First-principles data

Compound & Symmetry & Method & Remark & ΔH$_f$ [eV atom⁻¹] & measured \\
\hline
BaReF$_6$ & R$\bar{3}$m & r2SCAN+rVV10 & - & -3.1 & - \\
MgAg$_5$Ga$_6$ & C2/m & PBEsol & - & -0.1 & - \\
Ca2LaInSeS3 & Pm & PBEsol & - & -1.7 & - \\
ordered Pb$_2$CdO$_2$Br$_{1.5}$Cl$_{0.5}$ & P1 & rVV10 & - & -1.3 & - \\
Pt$_4$Ag & C2/m & r2SCAN+rVV10 & doubtful: it includes the strain energy of another functional's geometry & 0.0 & - \\
ordered Ba$_4$AuPTe$_{0.5}$Se$_{0.5}$S & Pm & HSE06 & - & -1.6 & - \\
Ni2SnAs & Pmmn & LDA & doubtful: it includes the strain energy of another functional's geometry & -0.4 & - \\
Sr5Au2O8 & I4/mmm & PBEsol+D3(BJ) & doubtful: it includes the strain energy of another functional's geometry & -2.3 & - \\
Hf3S2SeTe3 & P31m & LDA & doubtful: it includes the strain energy of another functional's geometry & -1.2 & - \\
La3PSe2 & C2/m & r2SCAN & - & -2.2 & - \\
Rb$_2$NaZrOF$_5$ & I4mm & SevenNet-l3i5+D3(BJ) (machine-learned potential) & - & -3.2 & - \\
ordered Mg$_{0.25}$Zn$_{0.5}$Hg$_{0.25}$S$_{0.25}$Te$_{0.75}$ & Pm & MACE-MPA-0 (machine-learned potential) & - & -0.5 & - \\
PbGe$_3$STe$_3$ & Cm & r2SCAN & doubtful: it relaxed to a cell whose proportions differ from the given one's by over 8% & -0.1 & - \\
MgNi$_4$As$_2$ & P4$_2$/mnm & SevenNet-l3i5 (machine-learned potential) & - & -0.4 & - \\
Sr$_2$SiO$_4$ & P2$_1$/m & HSE06 & - & -3.1 & Sr2SiO4 (phase not stated): formation enthalpy = -2304.5 kJ/mol (298 K) \\
ScZrGa$_4$ & Imm2 & r2SCAN+SOC & doubtful: it includes the strain energy of another functional's geometry & -0.6 & - \\
VCr$_2$Mn & F$\bar{4}$3m & PBEsol & - & -0.1 & - \\
ordered Ga$_2$SiTe$_{0.5}$Se$_{0.5}$ & I$\bar{4}$ & PET-OMAD-S (machine-learned potential) & - & -0.2 & - \\
Mg$_4$PdZn$_2$ & R$\bar{3}$m & BEEF-vdW & doubtful: it includes the strain energy of another functional's geometry & -0.2 & - \\
Au$_8$AgZn$_6$ & R$\bar{3}$ & r2SCAN+SOC & doubtful: it includes the strain energy of another functional's geometry & -0.2 & - \\
Zr3SiC & Cmcm & PET-OMAD-S (machine-learned potential) & - & -0.9 & - \\
ScAlTe$_3$ & R$\bar{3}$ & SevenNet-l3i5 (machine-learned potential) & - & -0.8 & - \\
UB2O6 & C2/c & rVV10 & - & -2.8 & formation enthalpy = -2543 kJ/mol (298.15 K, reaction calorimetry) \\
Y2Sc2Ge2N & I4/mmm & PET-OMAD-S (machine-learned potential) & - & -1.3 & - \\